Computed values

PBEsol run on BaSrAu4 (space group P6/mmm, No. 191) finished: density of states within about 0.2 eV of the Fermi energy = 0.315 states/eV per atom, ħω_p (directional average) = 4.482 eV, in-plane Drude plasma frequency = 4.997 eV, unscreened plasma frequency along c = 3.213 eV, direction-averaged ρλ = 20.74 10⁻¹⁶ Ω m², (ρλ)_ab = 16.84 10⁻¹⁶ Ω m²
M06-2X run on Y2ScInN4 (space group P4/mmm, No. 123), -0.5% biaxial strain in the (001) plane (remark: doubtful) finished: calculated direct band gap = 4.220 eV
LDA run on CsGaSbH (space group P3m1, No. 156) finished: V/N = 26 Å³ per atom
PET-OMAD-S (machine-learned potential) run on SrAgAs (space group P6_3/mmc, No. 194) finished: elastic stiffness c44 = 29.00 GPa, Poisson's ratio (Voigt–Reuss–Hill average) = 0.245, longitudinal wave velocity of the polycrystalline aggregate = 3.944 km s⁻¹, polycrystalline transverse sound velocity = 2.293 km s⁻¹, elastic Debye temperature θ_D = 262.2 K; vs experiment: Debye temperature = 220 K (single crystal, calorimetric, low-temperature Cp/T fit with T^3 and T^5 terms)
rVV10 run on Sb2Se2Te (space group R3m), -3% uniaxial strain along [0001], other dimensions held finished: strain energy = 4.496 meV atom⁻¹, axial stress under uniaxial loading (tensile positive) = -1.694 GPa
PBEsol run on ScAgO2 (space group P6_3/mmc, No. 194), +0.5% biaxial strain in the (0001) plane finished: m_h* (harmonic average over directions) = 1.578 m_0, strain energy = 0.371 meV atom⁻¹, avg. in-plane stress (+ = tension) = 1.158 GPa
mBJ run on MnGa2SO3 (space group P1) (remark: not the ground state) finished: highest spin magnetic moment among all atomic sites = 4.466 μ_B
PBEsol run on GaAlB2N4 (space group R3m, No. 160), +1% biaxial strain in the (0001) plane, other dimensions held finished: strain energy = 2.852 meV atom⁻¹, avg. in-plane stress (+ = tension) = 5.653 GPa
PBEsol run on TiCd2 (space group P4/nmm) finished: bulk resistivity at room temperature = 20 μΩ cm
PBEsol run on AuGeTe4 (space group C2/m), -1.2% biaxial strain in the (010) plane finished: lowest zone-center optical phonon frequency (negative if imaginary) = 48.47 cm^-1
PET-MAD-S 1.6 (machine-learned potential) run on CdZn3W4O16 (space group P2, No. 3), +2% biaxial strain in the (100) plane, other dimensions held finished: strain energy = 7.603 meV atom⁻¹, avg. in-plane stress (+ = tension) = 4.881 GPa
PBEsol run on radium sulfide (space group P6_3/mmc, No. 194) finished: ε_s = 12